DFT results

Formula  Symmetry  Functional  V/N [Å3/atom]  observed
NaPd2B2  Fddd, orthorhombic  r2SCAN meta-GGA  14.7  -
CuAl2-type Ta2Ni  -  r2SCAN meta-GGA  15.4  volume 15.55 Å³/atom (diffraction)